First-principles data

Compound & Symmetry & System & expt. & Theory & Remark & Result \\
\hline
NiHgF$_{6}$ & R-3 & - & - & vdW-DF & - & theoretical maximum bandgap in the neighbourhood of the Fermi energy 1.211 eV; theoretical energy gap between occupied and unoccupied states 1.211 eV \\
Al$_{3}$B$_{2}$P$_{3}$As$_{2}$ & R3m & neutral As-on-Al antisite defect (next to 3 As and 1 P), periodic cell with 70 atoms & - & DFT-r2SCAN & - & theoretical maximum bandgap in the neighbourhood of the Fermi energy 0.490 eV; theoretical energy gap between occupied and unoccupied states 0.399 eV \\
BaLaAlS4 & P21/m & - & - & MS1 & - & theoretical maximum bandgap in the neighbourhood of the Fermi energy 2.327 eV; theoretical energy gap between occupied and unoccupied states 2.327 eV \\
NaScAs$_{2}$O$_{7}$ & C2 & neutral O vacancy (site 1 of 4), periodic cell with 33 atoms & - & RS-DDH & - & theoretical maximum bandgap in the neighbourhood of the Fermi energy 5.239 eV; theoretical energy gap between occupied and unoccupied states 5.239 eV \\
Sc2In2GaN5 & R-3m & neutral Sc vacancy, 30-atom cell & - & N12-SX & doubtful: the moment doesn't fit the electron count, so bands are partly filled on this k-mesh & theoretical maximum bandgap in the neighbourhood of the Fermi energy 2.347 eV; theoretical energy gap between occupied and unoccupied states 0.000 eV; total magnetization of the cell 1.222 μB; maximum atom-resolved spin moment 0.357 μB \\
Hg$_{2}$Zn$_{2}$OF$_{6}$ & Fd-3m & neutral F vacancy, periodic cell with 44 atoms & - & DFT-HSE06 & - & theoretical maximum bandgap in the neighbourhood of the Fermi energy 2.183 eV; theoretical energy gap between occupied and unoccupied states 0.000 eV \\
Na$_{5}$HCl$_{4}$ & I4/mmm & neutral Na vacancy (next to 2 Cl and 4 H), periodic cell with 30 atoms & - & DFT-PBEsol & - & theoretical maximum bandgap in the neighbourhood of the Fermi energy 2.368 eV; theoretical energy gap between occupied and unoccupied states 1.117 eV \\
Na$_{2}$PbMnCl$_{6}$ & R3 & Sb atom occupying a Mn lattice site, 1 in every 4 substituted & - & DFT-PBEsol & - & theoretical maximum bandgap in the neighbourhood of the Fermi energy 1.724 eV; theoretical energy gap between occupied and unoccupied states 0.000 eV \\
Ag4In2B2PSe7 & P1 & close pair & - & DFT-HSE06 & - & theoretical maximum bandgap in the neighbourhood of the Fermi energy 1.270 eV; theoretical energy gap between occupied and unoccupied states 0.000 eV \\
KF & Pm-3m & Br substituting for F, 1 in 16 & undoped KF (Fm-3m): band gap 10.9 eV & DD-r²SCANH & - & theoretical maximum bandgap in the neighbourhood of the Fermi energy 10.18 eV; theoretical energy gap between occupied and unoccupied states 10.18 eV \\
cadmium stannate & Pbam & P atom occupying a Sn lattice site, 1 in every 4 substituted & - & SCAN+rVV10 & - & theoretical maximum bandgap in the neighbourhood of the Fermi energy 0.713 eV; theoretical energy gap between occupied and unoccupied states 0.000 eV \\
cubic cadmium peroxide & Pa-3 & F atom occupying an O lattice site, 1 in every 16 substituted & - & AM05 & - & theoretical maximum bandgap in the neighbourhood of the Fermi energy 1.423 eV; theoretical energy gap between occupied and unoccupied states 0.000 eV \\
chalcopyrite silver aluminum sulfide & I-42d & Ca atom occupying an Ag lattice site, 1 in every 8 substituted & undoped AgAlS2 (chalcopyrite, I-42d): band gap 3.13 eV & DFT-HSE06 & - & theoretical maximum bandgap in the neighbourhood of the Fermi energy 2.953 eV; theoretical energy gap between occupied and unoccupied states 0.000 eV \\
Ga2PbBr6 & R3 & neutral Br vacancy (site 2 of 2), 36-atom cell & - & r²SCAN+D3(BJ) & - & theoretical maximum bandgap in the neighbourhood of the Fermi energy 1.025 eV; theoretical energy gap between occupied and unoccupied states 0.954 eV \\
Cd$_{2}$HgZnSe$_{4}$ & P-4m2 & neutral Zn vacancy, periodic cell with 32 atoms & - & DFT-PBEsol & - & theoretical maximum bandgap in the neighbourhood of the Fermi energy 0.286 eV; theoretical energy gap between occupied and unoccupied states 0.000 eV \\
MgCdZn2Te4 & Amm2 & - & - & DFT-PBEsol & - & theoretical maximum bandgap in the neighbourhood of the Fermi energy 1.130 eV; theoretical energy gap between occupied and unoccupied states 1.130 eV \\
hexagonal cesium cadmium bromide & - & - & optical gap 4.1 eV (experimental value quoted from earlier work) & r²SCAN+D3(BJ) & - & theoretical maximum bandgap in the neighbourhood of the Fermi energy 3.596 eV; theoretical energy gap between occupied and unoccupied states 3.596 eV \\
TiAl$_{2}$Cl$_{8}$ & C2/c & neutral Ti vacancy, periodic cell with 44 atoms & - & DD-PBE0 & doubtful & theoretical maximum bandgap in the neighbourhood of the Fermi energy 2.080 eV \\
SiGe & P-6m2 & - & Si0.5Ge0.5 (alloy, amorphous): optical gap 1.43 eV (film, hydrogenated a-Si,Ge:H, about 50 at.% Ge, magnetron sputtered, Tauc plot) & LAK & - & theoretical maximum bandgap in the neighbourhood of the Fermi energy 0.866 eV; theoretical energy gap between occupied and unoccupied states 0.866 eV \\
GeBi$_{4}$Te$_{7}$ & P-3m1 & - & band gap 0.22 eV (0 K) & r²SCAN+rVV10 & - & theoretical maximum bandgap in the neighbourhood of the Fermi energy 0.736 eV; theoretical energy gap between occupied and unoccupied states 0.736 eV \\
orthorhombic perovskite lanthanum scandate & - & S atom occupying an O lattice site (4-fold site), 1 in every 24 substituted & undoped LaScO3 (Pnma): band gap 6.0 eV (onset of optical conductivity) & DFT (LDA) & - & theoretical maximum bandgap in the neighbourhood of the Fermi energy 3.662 eV; theoretical energy gap between occupied and unoccupied states 3.662 eV \\
SnGe$_{6}$Si$_{9}$ & Pm & neutral Li interstitial defect, periodic cell with 32 atoms & - & DFT-HSE06 & - & theoretical maximum bandgap in the neighbourhood of the Fermi energy 0.442 eV; theoretical energy gap between occupied and unoccupied states 0.000 eV \\
Cd$_{2}$HgS$_{2}$Se & Cmc2$_{1}$ & Ga atom occupying a Hg lattice site, 1 in every 6 substituted & - & DFT-HSE06 & - & theoretical maximum bandgap in the neighbourhood of the Fermi energy 1.301 eV; theoretical energy gap between occupied and unoccupied states 0.000 eV \\
Ba$_{2}$SrReO$_{6}$ & R-3 & neutral Ba vacancy, periodic cell with 30 atoms & - & PBE0-1/3 & - & theoretical maximum bandgap in the neighbourhood of the Fermi energy 2.583 eV; theoretical energy gap between occupied and unoccupied states 1.014 eV; total magnetization of the cell 1 μB; maximum atom-resolved spin moment 0.481 μB \\
HgZn$_{4}$Te$_{5}$ & I-4m2 & - & - & DFT-PBEsol & - & theoretical maximum bandgap in the neighbourhood of the Fermi energy 0.683 eV; theoretical energy gap between occupied and unoccupied states 0.683 eV \\
InGa$_{5}$P$_{2}$As$_{4}$ & Pmm2 & - & - & DD-PBE0 & - & theoretical maximum bandgap in the neighbourhood of the Fermi energy 1.009 eV; theoretical energy gap between occupied and unoccupied states 1.009 eV \\
lead hafnate & P-1 & F atom occupying an O lattice site (next to 3 Hf), 1 in every 18 substituted & undoped PbHfO3 (perovskite, Pbam): band gap 3.4 eV (optical measurement) & r²SCAN+rVV10 & - & theoretical maximum bandgap in the neighbourhood of the Fermi energy 2.505 eV; theoretical energy gap between occupied and unoccupied states 0.000 eV \\
TeSe$_{5}$ & C2 & - & - & vdW-DF-cx & - & theoretical maximum bandgap in the neighbourhood of the Fermi energy 0.293 eV; theoretical energy gap between occupied and unoccupied states 0.293 eV \\
GST124 & R3m & Cd atom occupying a Sb lattice site (site 1 of 2), 1 in every 8 substituted & - & DFT-HSE06 & - & theoretical maximum bandgap in the neighbourhood of the Fermi energy 0.410 eV; theoretical energy gap between occupied and unoccupied states 0.000 eV \\
Cd$_{2}$Zn$_{3}$S$_{2}$Se$_{3}$ & Imm2 & neutral S-on-Se antisite defect (next to 4 Zn), periodic cell with 30 atoms & - & DFT-HSE06 & - & theoretical maximum bandgap in the neighbourhood of the Fermi energy 2.021 eV; theoretical energy gap between occupied and unoccupied states 2.021 eV \\
LiAgAl$_{2}$Se$_{4}$ & I-4 & Zn atom occupying an Ag lattice site, 1 in every 4 substituted & - & vdW-DF3-opt2 & - & theoretical maximum bandgap in the neighbourhood of the Fermi energy 1.657 eV; theoretical energy gap between occupied and unoccupied states 0.000 eV \\
aluminum tetraoxycarbide & Cmc2$_{1}$ & - & - & DFT-HSE06 & - & theoretical maximum bandgap in the neighbourhood of the Fermi energy 5.181 eV; theoretical energy gap between occupied and unoccupied states 5.181 eV \\